DFT results

At the DFT (PBE) level, In2GaAs3 (indium gallium arsenide) (I-4m2) (-2.4% biaxial strain parallel to (001)) (remark: without LO-TO splitting) shows a maximum zone-center phonon frequency (no LO-TO splitting) of 245 cm^-1.

At the PBE+U level, SrVMn2O7 (strontium vanadium manganese oxide) (Pmmn) shows an atomic volume of 14.5 A^3/atom.

According to GW (G0W0@PBE), CaCd2P2 (calcium cadmium phosphide) (P-3m1) (at 3 GPa) has a computed E_gap of 1.59 eV. Experimentally, CaCd2P2 (P-3m1) at ambient pressure has a band gap of 1.58 eV (powder, photoluminescence).

At the DFT (PBEsol) level, Al2PAs (R3m) (+2.4% biaxial strain parallel to (0001)) shows a computed E_gap of 1.24 eV.

According to DFT (PBE), LiFe6Ge3Si (R3m) (-2.4% uniaxial strain parallel to [0001]) has an a of 5.016 Å, a lattice parameter c of 18.88 Å, a theoretical density of 7.120 g/cm³, an average distance from each atom to its closest neighbor of 2.411 Å, a minimum first-shell coordination distance d_min of Li of 2.395 Å and a maximum first-shell Li–neighbour separation r_max of 2.397 Å.

At the PBE+D3(BJ) level, VMoS2Se2 (P-6m2) (+1.6% biaxial strain in the (0001) plane) shows a (0001) out-of-plane strain of -0.612 %.

At the DFT (PBEsol) level, HfVSe4 (hafnium vanadium selenide) (Cmmm) shows an enthalpy of formation of -0.82 eV/atom.

At the PBE+D3(BJ) level, Al4Te2SeS (P3m1) (-1% uniaxial strain parallel to [1-100]) shows an average electron effective mass of 0.43 m0.

At the HSE06@PBE level, AgO4I (I-42m) shows a computed lowest direct bandgap of 2.436 eV.

According to DFT (PBE), Ba2CaTeO6 (Fm-3m) has a total (electronic + ionic) dielectric constant of 22.5.

At the MACE-MPA-0 (machine-learned potential) level, Ba2TiRuO6 (Amm2) shows an atomic volume of 13.4 A^3/atom.

According to DFT (PBEsol), LaKO2 (lanthanum potassium oxide) (P6_3/mmc) has an average electron effective mass of 0.54 m0.